Ag1 La1 Sb2 (P4/nmm), under biaxial strain of +2.4% in the (100) plane, other dimensions fixed by r2SCAN => mean distance to the closest neighbouring atom 3.073 Å, minimum first-shell distance around Sb 2.900 Å, largest Sb–ligand distance in the first coordination shell 3.506 Å
As1 Ca1 O6 V1 (Cm), (001)-plane biaxial strain: +1% by PBEsol (remark: doubtful) => electron effective mass m* 4.62 mₑ
Cr1 O6 Sr4 (C2/c) by PBE+U => magnetic moment 0.18 Bohr magnetons per atom
Hf1 Si1 (P6_3/mmc), initially wurtzite by PBE => formation energy -0.15 eV atom⁻¹; vs expt.: Hf1 Si1 (Pnma): formation enthalpy = -34 kcal/mol (298 K, listed as formation energy)
ordered Sn0.5Ge0.25Si0.25 (Pmm2), under biaxial strain of +1% in the (001) plane, other dimensions fixed by PBEsol => density of electronic states g(E) within roughly 0.2 eV on either side of the Fermi level 0.060 states/eV per atom
P2 Pt1 (C2/c) by PBE (remark: doubtful: the gap is so narrow that the bands may be inverted) => hole conductivity effective mass (directional harmonic mean) 0.609 mₑ
PbRu3O8 (Cmmm), -0.5% biaxial strain in the (001) plane by PBE => atomic volume 11.6 Å^3/atom
Br1 Li1, isolated sheet by PBE => ionization potential (IP) 7.31 eV
Mg5 O7 Zn2 (C2/m) by MACE-MPA-0+D3(BJ) (machine-learned potential) => minimum optical phonon frequency ω_min at the Γ point (imaginary modes negative) 153.6 cm⁻¹
CrWN2 (P-3m1) by PET-OMat-S (machine-learned potential) => formation energy -0.41 eV atom⁻¹
Ag4 In1 Mg3 (R-3m), (0001)-plane biaxial strain: +0.5% by PBE => density of electronic states g(E) within roughly 0.2 eV on either side of the Fermi level 0.254 states/eV per atom
Ag2 C1 O3 (C2/m) by HSE06@PBE => theoretical lowest direct band-gap energy E_dir 2.001 eV
ordered Si0.5Ge0.5 (P6_3/mmc) by PW91 (remark: doubtful: it includes the strain energy of another functional's geometry) => ΔE relative to Cm 348.5 meV per atom
Al1 Lu1 O8 Ta2 (P2) by PBEsol => theoretical lowest direct band-gap energy E_dir 3.900 eV
ordered Al0.5Ga0.5Sb (P-4m2) by HSE06@PBE => theoretical lowest direct band-gap energy E_dir 0.929 eV
CdHgZn2S4 (P3m1) by GLLB-SC => hole conductivity effective mass (directional harmonic mean) 0.441 mₑ
F4 K1 Na1 Ni1 (I4mm), +2% [110] uniaxial strain, lateral dimensions fixed by PBEsol => magnetic moment 0.29 Bohr magnetons per atom
Ni1 Pd3 (C2/c) by LDA => density of electronic states g(E) within roughly 0.2 eV on either side of the Fermi level 1.650 states/eV per atom, spin polarisation near the Fermi level -56.53 %, largest atomic spin magnetic moment 0.901 Bohr magnetons
ordered In0.5Ga0.5O (P6_3/mmc) by LDA (remark: doubtful: it includes the strain energy of another functional's geometry) => ΔE relative to R3m -247.6 meV per atom
EuPdTl (Pnma) by PBE+U => largest atomic spin magnetic moment 6.750 Bohr magnetons
ordered InP0.75Sb0.25 (Amm2), +2.4% [010] uniaxial strain, lateral dimensions fixed by SevenNet-0 (machine-learned potential) => total energy per atom referenced to zero strain 3.390 meV per atom, uniaxial tensile stress (negative in compression) 1.536 GPa
Li1 O3 Os1 (R-3c), (0001)-plane biaxial strain: +0.75% by PBE => atomic volume 10.2 Å^3/atom
Ba1 Hf2 O6 Pb1 (P4/mmm) by PBE => theoretical lowest direct band-gap energy E_dir 3.748 eV
Ga1 P1 (R-3m) by PBE => polycrystalline shear modulus in the Voigt-Reuss-Hill approximation 46.96 GPa, E_VRH 113.8 GPa, elastic constant C11 131.4 GPa, elastic constant C12 34.96 GPa, elastic constant C13 24.14 GPa; vs expt.: Ga1 P1 (F-43m): shear modulus = 56.5 GPa, Young's modulus = 140 GPa
C3 Ta2 W1 (Cmcm) by PBEsol => bulk modulus B0 360 GPa
Ni3 Pt1 Si8 (R-3m) by MACE-MPA-0 (machine-learned potential) (remark: without LO-TO splitting) => top zone-centre optical mode 333 cm⁻¹
ordered MoSe1.75S0.25, isolated sheet, -1% equibiaxial in-plane strain by GFN1-xTB (tight binding) => total energy per atom referenced to zero strain 1.973 meV per atom, average in-plane stress σ2D (+ tensile, − compressive) -0.992 N/m
As2 In2 Sr1 (P6_3/mmc), under uniaxial strain of -1.2% in the [11-20] direction by r2SCAN (remark: without LO-TO splitting) => top zone-centre optical mode 211 cm⁻¹
Li2AuTl (F-43m) by PBEsol => atomic volume 17.4 Å^3/atom; vs expt.: volume = 17.56 Å³/atom (diffraction)
KGdIr2S6 (P4/mmm) by PW91+U => density of electronic states g(E) within roughly 0.2 eV on either side of the Fermi level 0.890 states/eV per atom, spin polarisation near the Fermi level -1.21 %
TiSiO4 (F-43m) by WC (remark: doubtful) => hole conductivity effective mass (directional harmonic mean) 1.643 mₑ
OsIrS4 (P2/m), on the lattice of OsIrSe4 by PBE => density of electronic states g(E) within roughly 0.2 eV on either side of the Fermi level 0.955 states/eV per atom